When monoclinic YLuSi2O7 in C2/m is calculated with DFT-PBEsol, the mean atomic volume is 13 A^3/atom.
We ran vdW-DF on ZrSn4S10 in P-3m1 (+0.8% biaxial strain in the (0001) plane) and found that its mean atomic volume is 26 A^3/atom.
We ran DFT-PBE on orthorhombic MgZr2O5 in Cmcm and found that its mean atomic volume is 14 A^3/atom.
When tetragonal SrCaRu2O6 in I-42m ((001)-plane biaxial strain: -1.6%) is calculated with MACE-MPA-0 (machine-learned potential), the mean atomic volume is 12 A^3/atom.
When monoclinic ZrPt3Si3Ge in Pm ((001)-plane biaxial strain: +1%) is calculated with PET-OMAD-S (machine-learned potential), the mean atomic volume is 16 A^3/atom.
When tetragonal CoPdPt in I4mm is calculated with EAM (force field), the mean atomic volume is 14 A^3/atom.
When wurtzite AlAs in P6_3mc is calculated with DFT-r2SCAN, the mean atomic volume is 23 A^3/atom. In experiments on AlAs (F-43m), the volume is 22.67 Å³/atom (diffraction).
We ran DFT-PBEsol on cubic Cs2LiBiBr6 in Fm-3m (uniaxial [111] strain of -0.5%) and found that its mean atomic volume is 34 A^3/atom.
We ran PET-MAD-S 1.6 (machine-learned potential) on cubic BaSnO3 in Pm-3m (+3% biaxial strain in the (111) plane) and found that its mean atomic volume is 15 A^3/atom. In the lab, unstrained BaSnO3 (Pm-3m) shows a volume of 13.87 Å³/atom (diffraction).
When trigonal HfZrTaN3 in P3m1 is calculated with PET-OMat-S (machine-learned potential), the mean atomic volume is 11 A^3/atom.
We ran DFT-PBE on InGaAlN3 in Imm2 and found that its mean atomic volume is 11 A^3/atom.
When hexagonal AlVO2Se2 in P-6m2 (under 4 GPa) is calculated with PBE+D3(BJ), the mean atomic volume is 14 A^3/atom.
We ran PBE+D3(BJ) on MgCdSn2O4 in Pm (at 4 GPa) and found that its mean atomic volume is 15 A^3/atom.
When rutile MoO2 is calculated with DFT-PBEsol, the mean atomic volume is 11 A^3/atom. Experiment gives MoO2 (P42/mnm) a volume of 11.02 Å³/atom (diffraction).
When triclinic In2Ga4ScAlSe12 in P1 is calculated with DFT-r2SCAN, the mean atomic volume is 24 A^3/atom.
When hexagonal Zr2Mo2C3Si in P6_3mc (uniaxial [0001] strain of -2%) is calculated with PET-MAD-S 1.6 (machine-learned potential), the mean atomic volume is 13 A^3/atom.
We ran DFT-r2SCAN on famatinite (Cu3SbS4) ((100)-plane biaxial strain: +1.5%) and found that its mean atomic volume is 20 A^3/atom. Experiment gives unstrained Cu3SbS4 (I-42m) a volume of 19.49 Å³/atom (diffraction).
We ran Stillinger-Weber (force field) on CdZnS2 in P-4m2 (-1.5% uniaxial strain along [100]) and found that its mean atomic volume is 22 A^3/atom.
We ran DFT (LDA) on hexagonal SrGa2 in P6/mmm and found that its mean atomic volume is 24 A^3/atom.
When monoclinic RuIr2Co in C2/m ((001)-plane biaxial strain: -1.6%) is calculated with MACE-MPA-0 (machine-learned potential), the mean atomic volume is 13 A^3/atom.
We ran DFT-PBEsol on orthorhombic KAsO2 in Pbcm ((100)-plane biaxial strain: +2%) and found that its mean atomic volume is 18 A^3/atom. Experiment gives unstrained KAsO2 (Pbcm) a volume of 18.03 Å³/atom (diffraction).
When tetragonal ZrTi3NbN5 in I4mm ((001)-plane biaxial strain: +1.2%) is calculated with DFT-r2SCAN, the mean atomic volume is 11 A^3/atom.
When orthorhombic NiGe is calculated with PET-OMAD-S (machine-learned potential), the mean atomic volume is 13 A^3/atom. Experimentally, NiGe (Pnma) has a volume of 13.40 Å³/atom (diffraction).
We ran EAM (force field) on L10 NiFe in P4/mmm ((001)-plane biaxial strain: -1.5%) and found that its mean atomic volume is 10 A^3/atom. In the lab, unstrained NiFe (P4/mmm) shows a volume of 11.49 Å³/atom (diffraction).
We ran DFT-PBEsol on Y2Sc2GaN5 in R3m and found that its mean atomic volume is 12 A^3/atom.
We ran PET-MAD-S 1.6 (machine-learned potential) on tetragonal RbAu4In2 in I4/mcm (uniaxial [001] strain of -0.8%) and found that its mean atomic volume is 24 A^3/atom. When unstrained RbAu4In2 (I4/mcm) is measured, the volume is 23.06 Å³/atom (293 K, diffraction).
We ran SevenNet-0 (machine-learned potential) on glaserite-type K3NaCr2O8 and found that its mean atomic volume is 17 A^3/atom. As measured, it has a volume of 15.97 Å³/atom (diffraction).
We ran DFT-PBE on cubic Mo2Cr21B6 in Fm-3m and found that its mean atomic volume is 11 A^3/atom.
When rhombohedral Hg7Se2Te5 in R3m is calculated with DFT-r2SCAN, the mean atomic volume is 34 A^3/atom.
When cubic CsPbBr3 in Pm-3m is calculated with DFT-r2SCAN, the mean atomic volume is 42 A^3/atom. When it is measured, the volume is 40.45 Å³/atom (diffraction).
We ran rigid-ion Morse (force field) on tetragonal Ba2TiSnO6 in P4/mmm (uniaxial [001] strain of +1.2%) and found that its mean atomic volume is 14 A^3/atom.
We ran DFT-PBE on tetragonal KSr4Co10As10 in I4/m and found that its mean atomic volume is 19 A^3/atom.